DFT results

1. sulvanite-type Cu3Se4Ta: TASK theoretical smallest direct gap 2.453 eV
2. HfSSe (P3m1): SevenNet-0+D3(BJ) (machine-learned potential) volume 22.5 Å³ per atom
3. ordered InTe0.25Se0.25S0.5 (P3m1): PET-OMat-S+D3(BJ) (machine-learned potential) (remark: without LO-TO splitting) top optical phonon 259 cm⁻¹
4. Co3ZnF8 (cobalt zinc fluoride) (P2/m): PET-OMat-S (machine-learned potential) lowest optical phonon at the zone centre (negative if imaginary) 53.71 cm⁻¹
5. InTe (indium telluride) (Fm-3m), +1% (001) biaxial strain, out-of-plane dimension fixed: PBE density of states within about 0.2 eV of the Fermi level 0.518 states/eV per atom, energy relative to the unstrained cell 1.706 meV/atom, mean in-plane stress, positive in tension 0.842 GPa
6. Br6Cs2LiSb (Amm2), applied [001]–[100] shear of +1.5%: HSE06 theoretical band gap 0.94 eV
7. In3AlAs4 (Pmmm): PBEsol volume 22.0 Å³ per atom
8. ordered Sn0.5Si0.5O2 (Pc), -2% isotropic strain within the (001) plane: TPSS mean electron mass 0.63 electron masses
9. Bi3ZnN (bismuth zinc nitride) (Pm-3m): PBE volume 24.4 Å³ per atom
10. intermetallic CoPtCu (P3m1), +1.5% isotropic strain within the (0001) plane: PBE net moment 0.66 μB per atom
11. VMo3C2 (vanadium molybdenum carbide) (Pc), -1% isotropic strain within the (001) plane: PBEsol lattice constant a 4.604 Å, lattice constant b 5.887 Å, lattice constant c 5.175 Å, density 8.590 g/cm³, mean distance to the nearest neighbour 2.046 Å, shortest distance from Mo to its first shell of neighbours 2.065 Å
12. intermetallic YGa5 (P6/mmm): MACE-MPA-0 (machine-learned potential) lowest optical phonon at the zone centre (negative if imaginary) -59.11 cm⁻¹
13. COs2P3 (Pmn21), under 8 GPa: PBE theoretical band gap 0.00 eV
14. CrMoO6 (chromium molybdenum oxide), ultrathin sheet: PBEsol lowest optical phonon at the zone centre (negative if imaginary) 82.24 cm⁻¹
15. S3SeSnTa (P3m1): r2SCAN+rVV10 theoretical band gap 0.00 eV
16. CuGe3Te4 (Cmmm), under 2 GPa: PBE density of states within about 0.2 eV of the Fermi level 0.400 states/eV per atom
17. Ir: r2SCAN volume 14.3 Å³ per atom [measured: volume = 14.15 Å³/atom (diffraction)]
18. intermetallic TaCu (R-3m): r2SCAN energy of formation 0.31 eV per atom
19. GeNiRuSi (Pmn21): LDA density 8.297 g/cm³, mean distance to the nearest neighbour 2.357 Å, lattice constant a 3.059 Å, lattice constant b 5.500 Å, lattice constant c 6.196 Å, mean distance from the Ru site to its 10 nearest neighbours 2.594 Å
20. ZnPbSe2 (zinc lead selenide) (R-3m): PBEsol density of states within about 0.2 eV of the Fermi level 0.055 states/eV per atom
21. Cs3MnF6 (cesium manganese fluoride) (P-1): PBE+U lattice constant a 6.586 Å, lattice constant b 6.623 Å, lattice constant c 6.841 Å
22. SrAuMnAs2 (strontium gold manganese arsenide) (I-4m2): optB88-vdW (remark: doubtful: it includes the strain energy of another functional's geometry) energy of formation -0.51 eV per atom
23. WS2 (tungsten sulfide), ultrathin sheet: PBE (remark: doubtful) work function 5.61 eV
24. 4H-CSi (P63mc), +2.25% (0001) biaxial strain, out-of-plane dimension fixed: LDA static permittivity 10.7 [measured: unstrained CSi (4H, P63mc): static permittivity = 10.2]
25. NbSe2 (niobium selenide), ultrathin sheet: GFN1-xTB (tight binding) lowest optical phonon at the zone centre (negative if imaginary) 111.1 cm⁻¹
26. AlNbC2 (aluminum niobium carbide) (P63mc): r2SCAN theoretical smallest direct gap 0.568 eV
27. CSi7 (R3), +0.8% isotropic strain within the (0001) plane: PBE density of states within about 0.2 eV of the Fermi level 0.121 states/eV per atom, energy relative to the unstrained cell 1.235 meV/atom, mean in-plane stress, positive in tension 1.552 GPa
28. intermetallic Eu3Y7RhCd3 (P63/mmc): PBE+U largest spin moment on one atom 6.800 μB
29. EuPdTl (Pnma): PBE+U net moment 2.37 μB per atom
30. InS (indium sulfide) (P-6m2): PBE+D3(BJ) lowest optical phonon at the zone centre (negative if imaginary) 22.48 cm⁻¹
31. CuGaSSe (Cc), +2.4% isotropic strain within the (100) plane: PBE theoretical band gap 0.21 eV [measured: unstrained CuGaSSe (I-42d): band gap = 2.08 eV (experimental value quoted from Samanta)]
32. Sn2SeS (Pmc21): MACE-MPA-0 (machine-learned potential) energy of formation -0.43 eV per atom